Computed values

crystal  space group  system  theory  remark  result  lab value
CdO  F-43m  biaxial ε_∥ = -2%, (110) plane  DFT-PBEsol  without LO-TO splitting  highest optical phonon frequency at Γ 361 cm⁻¹  unstrained CdO (rocksalt, Fm-3m): highest zone-centre phonon 262 cm⁻¹ (infrared measurements)
Sc6BN7  C2/m  -  DFT-PBEsol  without LO-TO splitting  highest optical phonon frequency at Γ 708 cm⁻¹  -
ZrVCSi  R3m  on the lattice of ZrTaCSi  DFT-PBEsol  -  density of states within about 0.2 eV of the Fermi energy 0.731 states/eV per atom; ⟨v_F⟩ 2.796 10⁵ m/s; degree of spin polarisation around E_F -4.93 %; largest atomic spin magnetic moment 0.321 μ_B  -
Al3InP4  P-43m  -  GFN1-xTB (tight binding)  without LO-TO splitting  highest optical phonon frequency at Γ 360 cm⁻¹  -